At the DFT (LDA) level, cubic Au3Li (Pm-3m) shows a mean Fermi speed of 8.039 10⁵ m/s. At the PBE+rVV10L+U level, a 2D slab of orthorhombic CrSBr (Pmmn) (2 layers) shows a maximum atom-resolved spin moment of 3.094 μ_B. At the DFT (PBEsol) level, orthorhombic Ca3Au(100) (Pnma) (7.8 Å film) (remark: doubtful) shows a mean density of states in a window of roughly ±0.2 eV centred on E_F of 0.788 states/eV per atom. At the DFT (r2SCAN) level, MnP-type PtSi shows a length of lattice vector a of 5.614 angstrom, a b-axis lattice constant of 3.612 angstrom and a c-axis lattice parameter of 5.948 angstrom. Experiment gives it a = 5.595, b = 3.603, c = 5.932 Å (diffraction, on the paper's own axes). According to DFT (PBEsol), CuPt-ordered GaAlAs2 (R3m) has a cell volume per atom of 22.8 Å³ per atom. At the DFT (LDA) level, rhombohedral P4Te3 (R-3m) shows a mean density of states in a window of roughly ±0.4 eV centred on E_F of 0.274 states/eV per atom. At the DFT (PBEsol) level, monoclinic Ag2In5(100) (C2/m) (5.0 Å film) (remark: doubtful) shows a mean density of states in a window of roughly ±0.2 eV centred on E_F of 0.548 states/eV per atom. At the SevenNet-0 (machine-learned potential) level, RbKSn2O3 (R-3m) shows a G_H of 12.89 GPa, a Hill-averaged Young's modulus of 31.38 GPa, a stiffness matrix element C11 of 63.98 GPa, a stiffness matrix element C12 of 16.86 GPa, a stiffness matrix element C13 of -0.18 GPa and a stiffness matrix element C33 of 27.09 GPa. At the DFT (r2SCAN) level, trigonal CdZnSSe(11-20) (P3m1) (6.1 Å film) (remark: doubtful: it includes the strain energy of another functional's geometry) shows an E_surf of 0.32 J/m2. According to rVV10, I substituting for S (next to 1 Mo and 2 W) in TaWMo2S8 (Pmm2) (1 in 16) has a mean density of states in a window of roughly ±0.4 eV centred on E_F of 0.282 states/eV per atom. At the DFT (r2SCAN) level, monoclinic Ga3AlN4 (C2/m) shows a computed largest spacing between adjacent energy levels near the Fermi level of 1.804 eV and a computed energy gap between occupied and unoccupied states of 1.804 eV. In experiments on Ga3AlN4 (alloy, P63mc), the band gap is 3.95 eV (film, 106 nm, 300 K, spectroscopic ellipsometry). At the SCAN level, Cl substituting for S in ZrSiS (P4/nmm) (1 in 8) (remark: doubtful: it includes the strain energy of another functional's geometry) shows a ΔE_sub of 0.82 eV.